## SrNdTi2O6 in Pmn21
DFT (PBE) results
cell volume per atom: 12.2 Å3/atom

## strontium hexafluorosilicate in Cmc2$_1$, No. 36
DFT (r2SCAN) results
cell volume per atom: 13.0 Å3/atom

## SrPt$_2$AuGa$_2$ in Cmmm, No. 65
DFT (r2SCAN) results
cell volume per atom: 19.2 Å3/atom

## Nb2VGeB4 in P-6m2
DFT (r2SCAN) results
cell volume per atom: 10.6 Å3/atom

## Mg$_2$MnO$_3$ in I4/mmm, No. 139
DFT (r2SCAN) results
cell volume per atom: 9.9 Å3/atom

## Na3AlP2 in Ibam
DFT (PBE) results
cell volume per atom: 22.8 Å3/atom
measured: volume 22.63 Å³/atom (diffraction)

## YVGe in P4/nmm
DFT (r2SCAN) results
cell volume per atom: 19.4 Å3/atom

## SrGaSiH in P$\bar{3}$m1, No. 164
DFT (r2SCAN) results
cell volume per atom: 18.8 Å3/atom
measured: SrGaSiH (P3m1): volume 19.00 Å³/atom (diffraction)

## Zr3Ir3PbBi2 in Imm2
DFT (r2SCAN) results
cell volume per atom: 22.3 Å3/atom

## TmIn3 in Pm-3m
DFT (r2SCAN) results
cell volume per atom: 23.9 Å3/atom
measured: volume 23.72 Å³/atom (diffraction)

## LiGaSiO$_4$ in Fdd2, No. 43
DFT (r2SCAN) results
cell volume per atom: 13.0 Å3/atom
measured: LiGaSiO4 (R3): volume 11.64 Å³/atom (diffraction)

## copper diphosphide in P2$_1$/c, No. 14
hybrid DFT (HSE06) results
cell volume per atom: 16.2 Å3/atom
measured: volume 16.14 Å³/atom (diffraction)